Formula; Symmetry; Case; Theory; Remark; Result; lab value
Hf2SiAs3; P-4m2; Ge substituting for As (8-fold site), 1 in 12; rev-vdW-DF2; doubtful: it includes the strain energy of another functional's geometry; substitution energy 0.31 eV; -
InGaS2; P-6m2; Zn-on-Ga substitution, 1 in 8; PBE+D3(BJ); doubtful; substitution energy 0.70 eV; -
Ca3ZnCu2O6; P2/m; -; DFT (r2SCAN); -; average DOS within approximately ±0.4 eV of the Fermi level 0.143 states/eV per atom; -
MgNiF4; Cmmm; (100) surface, 13.2 Å film; DFT-PBEsol; doubtful: it includes the strain energy of another functional's geometry; E_surf 0.71 J/m^2; -
cubic BaMoO3; -; neutral Ba-on-Mo antisite, 35-atom cell; DFT (LDA); -; average DOS within approximately ±0.4 eV of the Fermi level 0.321 states/eV per atom; -
TiNiSi2; P4/mmm; Zr-on-Ti substitution, 25% Zr; DFT-PBEsol; -; "unit cell dimension a 3.809 Å; cell parameter along the c axis 3.555 Å; ⟨d⟩ from the doped site to its 12 NNs 2.702 Å; ΔV/V (per-atom volumes) 3.764 %"; -
In2SeS; R3m; -; r²SCAN+rVV10; doubtful: the cell and its end members may not have kept one structure; mixing energy relative to InSe and InS in the R3m structure 6.326 meV per atom; -
ScGa2AlO6; Cm; -; DFT (r2SCAN); -; "computed maximum gap around the Fermi energy 4.136 eV; computed electronic gap between occupied and empty levels 4.136 eV"; -
Ni6CuAgAl8; Cmmm; -; DFT (LDA); doubtful: it includes the strain energy of another functional's geometry; mixing energy relative to Ni3AgAl4 and Ni3CuAl4 in the Cmmm structure 7.106 meV per atom; -
BiSbI6; R3; -; PBEsol+D3; -; direction-averaged hole mass m_h (harmonic mean) 1.373 m₀; -
In5As2Sb3; R3m; Mg substituting for In (site 2 of 5), 20% Mg; DFT (r2SCAN); doubtful; average DOS within approximately ±0.4 eV of the Fermi level 0.309 states/eV per atom; -
Al2NP; Cm; under -2.25% of biaxial strain in the (10-10) plane (on the ordered crystal's own axes); PBEsol+D3(BJ); -; computed electronic gap between occupied and empty levels 0.000 eV; -
Sn4C3Ge; R3m; (11-20) surface, 3.8 Å film; DFT-PBE; -; E_surf 0.72 J/m^2; -
AuLiGa; F-43m; (110) surface, 19.1 Å film; RPBE+D3; -; WF 3.27 eV; -
GaAl3N4; Pmn21; (100) surface, 4.7 Å film; PBE0@PBE; -; CBM depth below vacuum 2.89 eV; -
AlFe; Pm-3m; (110) surface, 8.0 Å film; DFT-PBE; -; "average DOS within approximately ±0.2 eV of the Fermi level 0.927 states/eV per atom; DOS spin polarization near E_F -56.47 %; maximum local spin moment 2.043 μ_B"; -
In2PAs; I-42d; (110) surface, 4.2 Å film; HSE06@PBE; -; CBM depth below vacuum 3.34 eV; -
Sr2CuO2Br2; I4/mmm; S-on-Br substitution, 1 in 10; optB88-vdW; -; average DOS within approximately ±0.4 eV of the Fermi level 0.192 states/eV per atom; -
Si; -; -; DFT (r2SCAN); -; unit cell dimension a 5.441 Å; a = 5.43 Å (298 K)
Ag2O3; Fdd2; -; DFT-PBEsol; -; volume 12.3 Å^3/atom; volume 12.36 Å³/atom (diffraction)
1T-PtSSe; -; 2D form, 1 layer; DFT (LDA); doubtful; CBM depth below vacuum 4.41 eV; -
TiTaNbAl9; Fmm2; neutral missing Al atom (next to 8 Al, 1 Nb, 2 Ta and 1 Ti), 36-atom cell, from the pure elements; PET-OMAD-S (machine-learned potential); -; E_f 2.05 eV; -
PdPb2; I4/mcm; (101) surface, 11.3 Å film; DFT-PBE; -; "average nearest-neighbour interatomic distance 2.897 Å; extent of the slab's atomic coordinates along the surface normal 9.666 Å; shortest interatomic distance 2.788 Å"; -
Ge3Si; P-6m2; As substituting for Ge (site 1 of 3), 1 in 24; DFT-PBEsol; -; computed electronic gap between occupied and empty levels 0.000 eV; -
hawleyite (CdS); -; (110) surface, 8.2 Å film; PBE+D3; -; E_surf 0.60 J/m^2; -
Pb2SeTe; P-1; -; DFT (r2SCAN); -; "unit cell dimension a 4.494 Å; b 7.765 Å; cell parameter along the c axis 7.793 Å; density ρ 8.037 g/cc; average nearest-neighbour interatomic distance 3.143 Å; shortest interatomic distance 3.112 Å"; -
WMoSi4; P4/mmm; (110) surface, 9.0 Å film; DFT (LDA); -; WF 4.54 eV; -
NbMo2CN2; P-6m2; neutral native C interstitial, 24-atom cell; DFT-PBE; -; average DOS within approximately ±0.4 eV of the Fermi level 0.287 states/eV per atom; -
B2 CoAl; Pm-3m; -; DFT (LDA); -; bulk elastic modulus 208 GPa; bulk modulus 162 GPa (CsCl type)
4H-ZnS; P63mc; In-on-Zn substitution (site 2 of 2), 6.25% In; DFT (r2SCAN); doubtful: the moment doesn't fit the electron count, so bands are partly filled on this k-mesh; "computed maximum gap around the Fermi energy 1.990 eV; computed electronic gap between occupied and empty levels 0.000 eV"; undoped ZnS (4H, P63mc): band gap 3.85 eV
Fe2Co; Fmmm; (010) surface, 7.9 Å film; EAM (force field); -; E_surf 1.66 J/m^2; -
ZrN; P63/mmc; neutral missing Zr atom, 36-atom cell; DFT-PBEsol; -; average DOS within approximately ±0.4 eV of the Fermi level 0.274 states/eV per atom; -